First-principles data

* La2Se2HF [P-6m2]: HSE06 hybrid DFT elastic stiffness coefficient c<sub>13</sub> 41.66 GPa, elastic stiffness coefficient c<sub>33</sub> 122.2 GPa, elastic stiffness coefficient c<sub>44</sub> 49.04 GPa, Poisson's ratio (Voigt–Reuss–Hill average) 0.247, longitudinal sound velocity v<sub>l</sub> (polycrystalline) 4.841 km/s, S-wave velocity of the polycrystalline material 2.807 km/s
* Zr5Ru4In [P4/mmm]: mBEEF (remark: doubtful) DOS near E<sub>F</sub> (about ±0.2 eV) 0.331 states/eV per atom
* Al<sub>6</sub>Se<sub>5</sub>S [#156], (0001) in-plane biaxial strain of -1.5%: r2SCAN+D3(BJ) calculated energy band gap 1.7 eV
* KCO<sub>2</sub>H [#63]: GGA-PBEsol cell volume per atom 14 A^3/atom
* SnMn<sub>2</sub>SeS<sub>2</sub> [#12]: GGA-PBEsol (remark: not the ground state) ⟨d<sub>NN</sub>⟩ (Mn site, 4-fold coordination) 2.322 angstrom
* B4N2PAs [P3m1]: MACE-MPA-0 (machine-learned potential) cell volume per atom 9 A^3/atom
* MgTiCl<sub>6</sub> [#143]: r2SCAN meta-GGA enthalpy of formation -1.9 eV/atom
* Ti<sub>5</sub>Cu<sub>3</sub>Al<sub>2</sub> [#156]: PET-OMat-S (machine-learned potential) enthalpy of formation 0.0 eV/atom
* ThRhP [#216]: HSE06 hybrid DFT CBM effective mass 0.28 m0
* pyrite-type GeN<sub>2</sub>: PET-OMat-S (machine-learned potential) cell volume per atom 9 A^3/atom
* C<sub>4</sub>H<sub>7</sub>I<sub>2</sub>NS<sub>2</sub> [#9]: rVV10 cell volume per atom 15 A^3/atom; vs experiment: volume = 15.58 Å³/atom (293 K, diffraction)
* Sc<sub>3</sub>BiS<sub>2</sub> [#71]: r2SCAN meta-GGA enthalpy of formation -1.6 eV/atom
* NiTa<sub>2</sub>O<sub>6</sub> [#136]: MACE-MPA-0 (machine-learned potential) cell volume per atom 12 A^3/atom; vs experiment: volume = 11.33 Å³/atom (diffraction)
* Sc6IrCo5 [Cmmm], +3% uniaxial strain along [001]: GGA-PBEsol net spin moment 0.1 Bohr magnetons per atom
* Mn<sub>2</sub>N [#58]: GGA-PBEsol net spin moment 1.2 Bohr magnetons per atom
* CsMg<sub>3</sub>ZnPAs<sub>2</sub> [#25], (010) in-plane biaxial strain of -1.5%: GW (G0W0 from r2SCAN) strong-absorption edge at α = 10 × 10⁴ cm⁻¹ 3.181 eV, reflectivity R(λ = 589 nm) 24.48 %, refractive index at 589 nm 2.957, extinction coefficient at 589 nm 0.049, refractive index at 193 nm 1.469, extinction coefficient at 193 nm 2.347
* CaPtGa<sub>6</sub> [#123], (001) in-plane biaxial strain of -0.5%: OFR2 DOS near E<sub>F</sub> (about ±0.2 eV) 0.288 states/eV per atom
* RbIrS<sub>2</sub> [#164]: DFT-LDA elastic Debye temperature θ<sub>D</sub> 304.9 K
* HMnOI [#26], (010) in-plane biaxial strain of -1%: r2SCAN meta-GGA directionally averaged hole effective mass (harmonic mean) 0.529 m0, largest local magnetic moment (spin contribution) 4.521 μB, E<sub>strain</sub> 0.989 meV atom⁻¹, half-trace of the in-plane stress tensor (compression negative) -0.740 GPa
* SrCaPb [#62]: mBJ CBM effective mass 0.28 m0
* BaSr<sub>3</sub>Au<sub>4</sub>Pb<sub>4</sub> [#12], constrained to the BaSr<sub>3</sub>Au<sub>4</sub>Sn<sub>4</sub> lattice: vdW-DF2 DOS near E<sub>F</sub> (about ±0.4 eV) 0.658 states/eV per atom
* LiC<sub>2</sub>Se<sub>2</sub> [#12]: GGA-PBEsol crystal density 3.087 g/cm^3, average distance from each atom to its closest neighbor 1.827 angstrom, unit-cell parameter a 7.306 angstrom, lattice parameter b 11.12 angstrom, cell length c 5.073 angstrom, mean first-shell distance at the Se site 1.808 angstrom
* Zr2Ag [I4/mmm]: r2SCAN meta-GGA unit-cell parameter a 3.261 angstrom, cell length c 12.02 angstrom, crystal density 7.546 g/cm^3, average distance from each atom to its closest neighbor 3.024 angstrom; vs experiment: a = 3.253 Å (C11b)
* ZrTeSe [#164]: vdW-DF-cx DOS near E<sub>F</sub> (about ±0.4 eV) 0.297 states/eV per atom